We ran DFT (PBEsol) on orthorhombic Mg1 O3 Sn2 in Cmc21, No. 36 (in the unit cell of MgZn2O3) and found that its mean density of states in a window of roughly ±0.4 eV centred on EF is 0.175 states/eV per atom.
We ran CHGNet 0.3.0 (machine-learned potential) on zinc-blende BP (-1% [110] uniaxial strain) and found that its wavenumber of the lowest-lying optical phonon at the Brillouin zone centre (negative if imaginary) is 493.6 1/cm.
When trigonal Cd5 Hg1 S5 Se1 in P3m1, No. 156 (at a pressure of 0.5 GPa) is calculated with r2SCAN+rVV10, the electron effective mass m* is 0.12 m_e.
When monoclinic O6 Th1 Ti2 in C2/c, No. 15 (uniaxial strain ∥ [010]: +1%, transverse dimensions constant) is calculated with r2SCAN+rVV10, the electron effective mass m* is 3.15 m_e.
When orthorhombic ordered In0.25Al0.75Sb in Amm2, No. 38 (uniaxial strain ∥ [001]: +2%, transverse dimensions constant) is calculated with DFT (PBE), the electron effective mass m* is 0.04 m_e.
We ran PBE+D3(BJ) on H2Sb2HfO6 in P-3m1 and found that its V/N is 15.4 Å³/atom.
When hexagonal Hf1 N2 Nb1 in P-6m2, No. 187 is calculated with DFT (PBE), the a-axis length is 3.053 angstrom, the lattice parameter c is 5.561 angstrom, the ρ is 11.08 g/cc, the mean nearest-neighbour distance is 2.233 angstrom, the shortest bond length from Hf to its first coordination sphere is 2.269 angstrom and the maximum first-shell Hf–neighbour separation r_max is 2.269 angstrom.
We ran rev-vdW-DF2 on monoclinic Ge2 S1 Se3 Sn2 in Pm, No. 6 (+1.2% [100] uniaxial strain) and found that its a-axis length is 4.419 angstrom, its cell parameter along the b axis is 3.996 angstrom, its lattice parameter c is 11.35 angstrom, its ρ is 5.401 g/cc, its mean nearest-neighbour distance is 2.605 angstrom and its shortest bond length from Ge to its first coordination sphere is 2.442 angstrom.
When SrRuO3 in I4/mcm (+2.4% uniaxial strain along [100]) is calculated with DFT (PBEsol), the V/N is 12.0 Å³/atom. In the lab, unstrained SrRuO3 (Pnma) shows a volume of 12.08 Å³/atom (diffraction).
When trigonal ordered In0.5Al0.5Sb in P3m1, No. 156 is calculated with HSE06 hybrid DFT, the calculated bandgap is 0.94 eV.
We ran r2SCAN meta-GGA on alpha-PbO2-type SnO2 in Pbcn and found that its a-axis length is 4.739 angstrom, its cell parameter along the b axis is 5.754 angstrom, its lattice parameter c is 5.248 angstrom, its ρ is 6.996 g/cc and its mean nearest-neighbour distance is 2.038 angstrom. In the lab, it shows a = 4.714, b = 5.727, c = 5.214 Å (powder, X-ray diffraction, on the paper's own axes). In the lab, SnO2 (P42/mnm) shows a density of 6.95 g/cm³ (298 K).
We ran HSE06 hybrid DFT on cubic O3 Pb1 Ru1 in Pm-3m, No. 221 (at a pressure of 10 GPa) and found that its calculated bandgap is 0.00 eV.
When Fe3Pd in P-6m2 is calculated with DFT (PBE), the E_form is 0.14 eV atom⁻¹.
When tetragonal Fe2 Mn1 Pt9 in P4/mmm, No. 123 (in the unit cell of MnFe2Ni9) is calculated with DFT (PBEsol), the calculated bandgap is 0.00 eV.
When rhombohedral Mg1 O6 Sn2 Zn1 in R3, No. 146 is calculated with DFT (PBEsol), the E_form is -1.91 eV atom⁻¹.
When hexagonal ordered Hf0.5Zr0.5N in P-6m2, No. 187 is calculated with MACE-MPA-0 (machine-learned potential), the E_form is -1.75 eV atom⁻¹.